formula	symmetry	case	measured	method	remark	result
YCu2In	Fm-3m	on the lattice of YAg2In	-	DFT (LDA)	-	density of states within about 0.2 eV of the Fermi level 0.396 states/eV per atom; mean Fermi velocity 6.687 10⁵ m/s
rock-salt HfC	Fm-3m	-	-	DFT (PBEsol)	-	density of states within about 0.2 eV of the Fermi level 0.144 states/eV per atom; Drude plasma energy (mean over directions) 3.541 eV; resistivity times mean free path, ρλ (mean over directions) 27.29 10⁻¹⁶ Ω m²
hafnium silicon selenide	P4/nmm, tetragonal	same cell size and shape as HfSiS	-	DFT (LDA)	-	density of states within about 0.2 eV of the Fermi level 0.146 states/eV per atom
tricopper antimonide	Fm-3m, cubic	-	-	PBE+SOC	-	density of states within about 0.2 eV of the Fermi level 0.270 states/eV per atom; mean Fermi velocity 6.416 10⁵ m/s
D022 VAl3	I4/mmm	-	-	DFT (LDA)	doubtful	density of states within about 0.2 eV of the Fermi level 0.213 states/eV per atom
B1 yttrium arsenide	-	-	-	DFT (PBEsol)	-	density of states within about 0.2 eV of the Fermi level 0.117 states/eV per atom; shear modulus (Hill average) 54.15 GPa; Young's modulus (Hill average) 133.4 GPa; elastic constant C11 200.2 GPa; elastic constant C12 24.15 GPa; elastic constant C44 38.68 GPa
L21 InPd2Sc	-	-	-	DFT (LDA)	-	density of states within about 0.2 eV of the Fermi level 0.483 states/eV per atom; mean Fermi velocity 6.430 10⁵ m/s
molybdenum diboride	P6/mmm, hexagonal	same cell size and shape as VB2	-	DFT (LDA)	-	density of states within about 0.2 eV of the Fermi level 0.395 states/eV per atom; mean Fermi velocity 7.587 10⁵ m/s
CHfN3V3	P4mm, tetragonal	-	-	DFT (r2SCAN)	-	density of states within about 0.2 eV of the Fermi level 0.749 states/eV per atom
CHfNbSi	P4/mmm, tetragonal	-	-	DFT (LDA)	-	density of states within about 0.2 eV of the Fermi level 0.418 states/eV per atom; mean Fermi velocity 5.064 10⁵ m/s
AuCuSn	I4/mmm, tetragonal	-	-	DFT (PBEsol)	-	density of states within about 0.2 eV of the Fermi level 0.297 states/eV per atom; shear modulus (Hill average) 34.23 GPa; Young's modulus (Hill average) 92.98 GPa; elastic constant C11 142.5 GPa; elastic constant C12 79.15 GPa; elastic constant C13 93.37 GPa
CGe2Si	P-4m2, tetragonal	ε_[001] = -3%, uniaxial	-	DFT (PBEsol)	-	density of states within about 0.2 eV of the Fermi level 0.060 states/eV per atom; shear modulus (Hill average) 74.72 GPa; Young's modulus (Hill average) 185.1 GPa; elastic constant C11 203.8 GPa; elastic constant C12 59.42 GPa; elastic constant C13 83.87 GPa
C3HfZr2	I4/mmm, tetragonal	-	-	DFT (PBEsol)	-	density of states within about 0.2 eV of the Fermi level 0.141 states/eV per atom; shear modulus (Hill average) 176.7 GPa; Young's modulus (Hill average) 426.4 GPa; elastic constant C11 471.0 GPa; elastic constant C12 148.4 GPa; elastic constant C13 106.5 GPa
Heusler GeLiPd2	Fm-3m, cubic	-	-	WC	-	density of states within about 0.2 eV of the Fermi level 0.446 states/eV per atom; mean Fermi velocity 7.136 10⁵ m/s
CNNbTi	R3m, rhombohedral	-	-	DFT (r2SCAN)	-	density of states within about 0.2 eV of the Fermi level 0.339 states/eV per atom; mean Fermi velocity 6.405 10⁵ m/s; Drude plasma energy (mean over directions) 6.516 eV; Drude plasma energy (in the basal plane) 7.162 eV; Drude plasma energy (along c) 4.977 eV; resistivity times mean free path, ρλ (mean over directions) 8.528 10⁻¹⁶ Ω m²
tungsten phosphide	P-6m2, hexagonal	-	-	LDA (VWN)	-	density of states within about 0.2 eV of the Fermi level 0.379 states/eV per atom; mean Fermi velocity 6.848 10⁵ m/s
PdTe2	P-3m1	-3% uniaxial strain along [11-20]	unstrained PdTe2 (P-3m1): plasma energy 4.5 eV (in the basal plane, 10 K, infrared reflectivity)	DFT (PBEsol)	-	density of states within about 0.2 eV of the Fermi level 0.480 states/eV per atom; mean Fermi velocity 6.820 10⁵ m/s; Drude plasma energy (mean over directions) 5.830 eV; resistivity times mean free path, ρλ (mean over directions) 12.42 10⁻¹⁶ Ω m²; energy relative to the unstrained cell 5.181 meV/atom; uniaxial stress, positive in tension -2.256 GPa
Zr3WN4	Pm-3m	-	-	DFT (PBE)	-	density of states within about 0.2 eV of the Fermi level 0.478 states/eV per atom
alpha-NbPd3	-	-	-	DFT (r2SCAN)	-	density of states within about 0.2 eV of the Fermi level 0.441 states/eV per atom; mean Fermi velocity 4.829 10⁵ m/s
InNa	Fd-3m, cubic	biaxially strained by +2.4% in the (001) plane, cell otherwise fixed	-	DFT (r2SCAN)	-	density of states within about 0.2 eV of the Fermi level 0.178 states/eV per atom; mean Fermi velocity 7.467 10⁵ m/s; energy relative to the unstrained cell 5.273 meV/atom; mean in-plane stress, positive in tension 1.339 GPa
AsCNb2	P63/mmc, hexagonal	same cell size and shape as Nb2CSn	-	DFT (PBEsol)	-	density of states within about 0.2 eV of the Fermi level 0.603 states/eV per atom
B2 CuPd	Pm-3m, cubic	biaxially strained by +3% in the (110) plane, cell otherwise fixed	-	DFT (LDA)	doubtful	density of states within about 0.2 eV of the Fermi level 0.693 states/eV per atom
rock-salt LaS	Fm-3m	-	-	DFT (r2SCAN)	-	density of states within about 0.2 eV of the Fermi level 0.551 states/eV per atom; mean Fermi velocity 7.277 10⁵ m/s; Drude plasma energy (mean over directions) 5.822 eV; resistivity times mean free path, ρλ (mean over directions) 11.30 10⁻¹⁶ Ω m²
barium-I	-	at 4.5 GPa	-	revPBE	doubtful	density of states within about 0.2 eV of the Fermi level 1.123 states/eV per atom